Simulation summary

GaMnInF6 (No. 149), +3% equibiaxial strain in (0001), other strain components zero; PBEsol0; net magnetic moment μ 0.56 μB/atom
AgPt3 (No. 123); rev-vdW-DF2; formation energy per atom 0.03 eV per atom
InAlMgS4 (No. 16); vdW-DF; formation energy per atom -1.21 eV per atom
NaLi2KI4 (I-42m); DFT (r2SCAN); mean atomic volume 41.8 A^3/atom
TiHgCu2SSe3 (No. 8); hybrid DFT (HSE06); theoretical direct band gap 1.239 eV
Ta4Sr2CaBa5O18 (No. 174); DFT (PBEsol); maximum phonon frequency at Γ (simulation cell) 806.0 cm^-1
Sc4Ga7Si (Cm); DFT (r2SCAN); mean atomic volume 18.1 A^3/atom
K2CsI3 (No. 164), constrained to the RbK2I3 lattice; DFT-LDA; theoretical direct band gap 3.590 eV
MoRe2TaP4 (No. 156); hybrid DFT (HSE06); electronic density of states near the Fermi level (within about 0.2 eV) 0.404 states/eV per atom
TiZrN (No. 65); HISS; compression modulus 215 GPa
In3P2As (No. 44); DFT (PBEsol) (remark: doubtful: the gap is so narrow that the bands may be inverted); m_e* 0.02 m0
Pd2In2AuSb (No. 166); optPBE-vdW; electronic density of states near the Fermi level (within about 0.2 eV) 0.535 states/eV per atom
TiNbCo4Al2 (Pmm2); DFT (PBEsol); formation energy per atom -0.28 eV per atom
SnV2 (No. 139), at a pressure of 9 GPa; DFT-LDA; electronic density of states near the Fermi level (within about 0.2 eV) 0.685 states/eV per atom; ⟨v_F⟩ 3.194 10⁵ m/s
CdZnHg2Se3Te (Cm); DFT (r2SCAN); formation energy per atom -0.45 eV per atom
rock-salt NbC (Fm-3m); optB88-vdW; mean atomic volume 11.4 A^3/atom; vs experiment: volume = 11.16 Å³/atom (diffraction)
AlInB2P4 (No. 25); hybrid DFT (HSE06); mean atomic volume 16.7 A^3/atom
Ru6MoW (No. 187); DFT (PBEsol); electrical resistivity at 300 K 21.3 uOhm cm
Co9TiTa2 (No. 164), +3% biaxial strain parallel to (0001); DFT (r2SCAN); frequency of the lowest Γ-point optical mode (negative values denote imaginary frequencies) 99.19 cm^-1
Ni2RuFeY4 (No. 139), -1.5% biaxial strain parallel to (110); PET-OMat-S (machine-learned potential); strain energy 4.423 meV atom⁻¹; ⟨σ_∥⟩ (tension positive) -2.519 GPa
Y2In3Al3 (Pmmm); DFT-LDA; electronic density of states near the Fermi level (within about 0.2 eV) 0.409 states/eV per atom
AlKO3 (No. 99); DFT (PBEsol); frequency of the lowest Γ-point optical mode (negative values denote imaginary frequencies) 118.8 cm^-1
RbCsHOCl (No. 1), -0.75% biaxial strain parallel to (001); hybrid DFT (HSE06); mean atomic volume 28.4 A^3/atom
MnP-type PtGe (Pnma), +1.5% biaxial strain in the (001) plane; HSE12s; theoretical electronic band gap 0.00 eV; vs experiment: unstrained PtGe (Pnma): band gap = 0 eV (a metal, no gap)
AlTa3C2 (No. 194), +1.5% strain applied along the [1-100] axis; r2SCAN+SOC; mean atomic volume 13.3 A^3/atom; vs experiment: unstrained AlTa3C2 (P63/mmc): volume = 13.32 Å³/atom (293 K, diffraction)
ScTaO4 (I-4m2); vdW-DF-cx; theoretical direct band gap 2.980 eV
GaIn4As5 (No. 160); TM; formation energy per atom -0.18 eV per atom
GaIn2NAs2 (No. 156); SevenNet-l3i5 (machine-learned potential); single-crystal elastic constant C44 19.16 GPa; Poisson's ratio from the Hill-averaged bulk and shear moduli 0.324; H_V (empirical estimate) 3.270 GPa; polycrystalline P-wave velocity 3.863 km/s; shear sound speed (polycrystalline) 1.970 km/s; Debye temperature derived from elastic moduli 231.2 K
Li2Ga2SeTe3 (C2); r2SCAN+D3(BJ)+SOC (remark: doubtful); m_e* 0.52 m0
ReTiSeTe3 (No. 156); DFT-LDA; electronic density of states near the Fermi level (within about 0.2 eV) 0.728 states/eV per atom
ZnPdMg5 (No. 123); DFT (r2SCAN); density 3.492 g/cm^3; average nearest-neighbor distance 2.780 Å; cell parameter a 4.530 Å; c lattice constant 6.797 Å; mean bond length between the Zn site and its 12 nearest neighbours 3.049 Å
La2H2Te2SeS (Pm); MACE-MPA-0 (machine-learned potential); mean atomic volume 27.7 A^3/atom